Computed values

PET-OMat-S (machine-learned potential) predicts that Sc8FeRuCo2 (space group P422) (1 + 1 superlattice) has a volume of 19.0 Å³ per atom.
DFT-r2SCAN predicts that RbScS2 (space group R3m) has a volume of 24.4 Å³ per atom. As measured, RbScS2 (R-3m) has a volume of 23.98 Å³/atom (293 K, diffraction).
HISS predicts that WC2 (space group R-3m) has a volume of 8.3 Å³ per atom.
optB88-vdW predicts that RbZnAs (space group P63/mmc) has a volume of 29.1 Å³ per atom.
DFT-HSE06 predicts that YLuAg2Te4 (space group P-3m1) (1 + 1 superlattice) has a volume of 28.6 Å³ per atom.
PET-MAD-S 1.6 (machine-learned potential) gives TiZrTa2Ge2 (space group I4mm) a volume of 17.9 Å³ per atom.
SevenNet-l3i5 (machine-learned potential) gives VPdAu (space group Pmmn) (2 + 2 superlattice) a volume of 15.5 Å³ per atom.
PET-MAD-S 1.6 (machine-learned potential) gives HfZrTi2Ge8 (space group Pmm2) (2 + 2 superlattice) a volume of 17.0 Å³ per atom.
MACE-MPA-0 (machine-learned potential) predicts that Bi2TaNbO8 (space group P2) (1 + 1 superlattice) has a volume of 13.9 Å³ per atom.
DFT-r2SCAN predicts that Hf2Ge (space group I4/mcm) has a volume of 19.1 Å³ per atom.
DFT-r2SCAN predicts that MoNi3Cu2Pd2 (space group Pmm2) (1 + 1 superlattice) has a volume of 12.5 Å³ per atom.
MACE-MPA-0 (machine-learned potential) gives TiAg (space group Pmma) a volume of 17.3 Å³ per atom. As measured, TiAg (P4/mmm) has a volume of 17.17 Å³/atom (diffraction).